Computed values

At the HSE06@PBE level, LaPb2NbO6 (space group Amm2) shows a calculated band gap Eg of 3.88 eV. At the SevenNet-0 (machine-learned potential) level, GeHfO3 (space group Pm-3m) (remark: without LO-TO splitting) shows a highest phonon wavenumber at q = 0 (without LO–TO splitting) of 625 1/cm. At the r2SCAN meta-GGA level, Ge4SeSn3Te6 (space group Cm) shows an electron effective mass m* of 0.23 m₀. At the DFT (PBEsol) level, InGa5P3As3 (space group Pm) (-1.5% uniaxial strain along [100]) shows a harmonic mean of the directional hole effective masses of 0.139 m₀, a strain energy of 1.834 meV/atom and a uniaxial normal stress (compression negative) of -1.701 GPa. According to r2SCAN meta-GGA, Co2Si2TiV (space group Pmn2_1) (-0.75% equibiaxial strain in (001)) has a calculated band gap Eg of 0.00 eV. At the Stillinger-Weber (force field) level, sphalerite zinc selenide shows an arithmetic mean of the Voigt and Reuss shear moduli of 26.92 GPa, a Young's modulus (Voigt–Reuss–Hill average) of 70.62 GPa, an elastic constant C11 of 92.64 GPa, an elastic constant C12 of 47.44 GPa and an elastic constant C44 of 30.26 GPa. When it is measured, the shear modulus is 29.1 GPa, the Young's modulus is 67.2 GPa (cubic), the C11 is 82.8 GPa, the C12 is 48.8 GPa (298 K) and the C44 is 44.1 GPa (298 K). According to optB88-vdW, LuO3Y (space group P-3m1) (at the lattice parameters of LaLuO3) has a calculated band gap Eg of 3.66 eV. At the DFT (PBEsol) level, Ba2MnVO6 (space group Pmm2) (+3% biaxial strain in the (001) plane, other dimensions held) shows a density of states within about 0.2 eV of the Fermi energy of 0.172 states/eV per atom, a spin polarization near EF of 58.86 %, a largest on-site spin moment of 3.113 μ_B and an average in-plane stress (tensile positive) of 7.115 GPa. According to PET-MAD-S 1.6 (machine-learned potential), α-H2LiN has a mean atomic volume of 7.8 Å³ per atom. Experimentally, it has a volume of 8.15 Å³/atom (diffraction). According to PET-OMat-S (machine-learned potential), Pb3S2Se (space group P-3m1) ((0001) plane strained biaxially by -3%, remaining dimensions unchanged) has a strain energy of 17.82 meV/atom and an average in-plane stress (tensile positive) of -3.653 GPa. At the DFT (PBEsol) level, Ba2CaO9Ti3 (space group Cmmm) shows a formation enthalpy of -3.20 eV/atom. According to MS2, InMn6Sb (space group P-6m2) (magnetic moments reversed on every other (0001) plane) has a calculated band gap Eg of 0.00 eV. At the DFT (PBE) level, CaHg2Sb2 (space group I4/mmm) (at p = 2 GPa) shows a density of states within about 0.2 eV of the Fermi energy of 0.478 states/eV per atom. At the DFT-LDA level, a two-dimensional crystal of I2Sb shows a density of states within about 0.2 eV of the Fermi energy of 0.434 states/eV per atom. According to SevenNet-l3i5 (machine-learned potential), Co3Ni3Pt2 (space group P-4m2) has a formation enthalpy of -0.07 eV/atom. According to optB88-vdW, AlB5N6 (space group P-6m2) has a calculated minimum vertical band gap of 2.684 eV. At the DFT (PBEsol) level, NTiZr (space group Pmn2_1) shows an a-axis lattice constant of 3.145 Å, a unit-cell edge length b of 5.160 Å, a c lattice constant of 5.137 Å, a mass per unit volume of 6.098 g/cm³ and a mean nearest-neighbor separation of 2.131 Å. According to PBEsol0, PbSSeZn (space group R3m) has a calculated minimum vertical band gap of 2.760 eV. At the WC level, GaInO6Y2 (space group P-6m2) (uniaxially strained by +1% along [1-100]) shows a calculated band gap Eg of 2.25 eV. At the GW (G0W0@PBE) level, SnSi7 (space group I-42m) shows a calculated minimum vertical band gap of 1.065 eV. According to PET-OMat-S (machine-learned potential), MnRb2Te2 (space group Ibam) (-2.25% equibiaxial strain in (001)) has a mean atomic volume of 39.7 Å³ per atom. As measured, unstrained MnRb2Te2 (Ibam) has a volume of 39.08 Å³/atom (diffraction). According to PET-OMat-S (machine-learned potential), CrN3NbTi (space group P-3m1) (P-3m1 atomic arrangement with 33% mixed pairs) has a formation enthalpy of -1.06 eV/atom. At the SevenNet-l3i5 (machine-learned potential) level, CSe8Si2Sn (space group P3m1) shows a mean atomic volume of 52.3 Å³ per atom. At the GW (G0W0@PBE) level, HZO (space group P-4m2) (uniaxially strained by +3% along [110]) shows a calculated minimum vertical band gap of 5.619 eV. At the DFT (PBEsol) level, Hg2MgSTe2 (space group Imm2) (uniaxially strained by +2% along [100]) shows an a-axis lattice constant of 4.556 Å, a unit-cell edge length b of 4.472 Å, a c lattice constant of 18.00 Å, a mass per unit volume of 6.453 g/cm³, a mean nearest-neighbor separation of 2.666 Å and a smallest first-neighbour distance of mercury of 2.624 Å. According to AM05, MnSe (space group F-43m) (spins ferromagnetic) has a density of states within about 0.4 eV of the Fermi energy of 0.650 states/eV per atom, a spin polarization near EF of -26.10 % and a largest on-site spin moment of 4.221 μ_B. According to PBE+D3(BJ), Nb2Se6Ta (space group C2/m) has a formation enthalpy of -0.83 eV/atom. According to r2SCAN meta-GGA, Ge5Sn (space group P2/m) has a density of states within about 0.4 eV of the Fermi energy of 0.045 states/eV per atom. At the DFT (PBEsol) level, Ba2CuS3 (space group P-6) (remark: doubtful: the average over energy may be far from the value at the Fermi level itself, and can even change the other way) shows a density of states within about 0.2 eV of the Fermi energy of 0.928 states/eV per atom and a spin polarization near EF of -10.01 %. At the PET-OMat-S (machine-learned potential) level, Hg2MgTe3 (space group Imm2) (remark: without LO-TO splitting) shows a highest phonon wavenumber at q = 0 (without LO–TO splitting) of 234 1/cm. According to r2SCAN+D3(BJ), As2GePb (space group R3m) (at the lattice parameters of PbSiAs2) has a mean nearest-neighbor separation of 2.493 Å and an avg. NN distance at the Ge site (4 neighbors) of 2.464 Å. According to RPBE, Zn2SSe (space group P63mc) has a calculated minimum vertical band gap of 1.746 eV.